A15 Nb3Al [Pm-3n, cubic] by DFT (LDA) => density of states within about 0.2 eV of the Fermi energy 1.602 states/eV per atom
HfVN2 [P4/mmm, tetragonal], with the lattice vectors of HfNbN2 by DFT-PBE => density of states within about 0.2 eV of the Fermi energy 0.704 states/eV per atom, mean carrier speed at the Fermi energy 3.357 10⁵ m/s, near-EF spin polarization 55.91 %, maximum atom-resolved spin moment 1.608 Bohr magnetons
TiW [Cmmm, orthorhombic], biaxial ε∥ = -0.8%, (010) plane by TPSS => density of states within about 0.2 eV of the Fermi energy 1.356 states/eV per atom, mean carrier speed at the Fermi energy 4.066 10⁵ m/s
AgCuAl [C2/m] by DFT (r2SCAN) => density of states within about 0.2 eV of the Fermi energy 0.228 states/eV per atom
WTiO4 [Cmmm, orthorhombic], biaxial ε∥ = -3%, (100) plane by DFT-PBE => density of states within about 0.2 eV of the Fermi energy 0.592 states/eV per atom, total energy per atom referenced to zero strain 38.09 meV atom⁻¹, mean in-plane stress σ∥ (positive = tensile) -19.21 GPa
V3P2Se3 [P-62m, hexagonal] by DFT-PBE => density of states within about 0.2 eV of the Fermi energy 0.736 states/eV per atom, near-EF spin polarization 23.37 %, maximum atom-resolved spin moment 0.824 Bohr magnetons
ordered PtGe0.25Si0.75 [Pm, monoclinic], +0.8% [010] uniaxial strain by DFT-PBEsol => density of states within about 0.2 eV of the Fermi energy 0.244 states/eV per atom
Sr2Co2O5 [P4/mmm, tetragonal], spin-polarized, FM by DFT (r2SCAN) => density of states within about 0.2 eV of the Fermi energy 0.433 states/eV per atom, near-EF spin polarization -80.83 %, maximum atom-resolved spin moment 2.488 Bohr magnetons; vs observed: SrCoO2.5 (Ima2): ordered moment 3.12 μB (for Co, give or take 0.13, the larger of two, on the octahedral site, at 10 K, by neutron diffraction, on a powder)
CuS [Fm-3m, cubic] by WC => density of states within about 0.2 eV of the Fermi energy 0.501 states/eV per atom, mean carrier speed at the Fermi energy 7.872 10⁵ m/s
Mo3RuPt2Si3 [P3m1, trigonal] by DFT-PBE => density of states within about 0.2 eV of the Fermi energy 0.376 states/eV per atom
YGa2 [P6/mmm, hexagonal] by revTPSS => density of states within about 0.2 eV of the Fermi energy 0.409 states/eV per atom, mean carrier speed at the Fermi energy 6.508 10⁵ m/s
A15 V3Si [Pm-3n] by DFT-PBEsol => density of states within about 0.2 eV of the Fermi energy 1.511 states/eV per atom
LaPb2 [P6/mmm] by DFT-PBE => density of states within about 0.2 eV of the Fermi energy 0.731 states/eV per atom
Pb2HfNbO6 [P4/mmm, tetragonal], biaxial ε∥ = -1.5%, (001) plane by optB88-vdW => density of states within about 0.2 eV of the Fermi energy 0.373 states/eV per atom, mean in-plane stress σ∥ (positive = tensile) -5.702 GPa
CoPt2NiAl4 [Amm2, orthorhombic], ε_biax = +4.5% in the (001) plane, all other strains zero by DFT (r2SCAN) => density of states within about 0.2 eV of the Fermi energy 0.509 states/eV per atom, total energy per atom referenced to zero strain 64.71 meV atom⁻¹, mean in-plane stress σ∥ (positive = tensile) 15.53 GPa
LiPbSi [P63/mmc, hexagonal] by DFT-PBEsol (remark: doubtful) => density of states within about 0.2 eV of the Fermi energy 0.379 states/eV per atom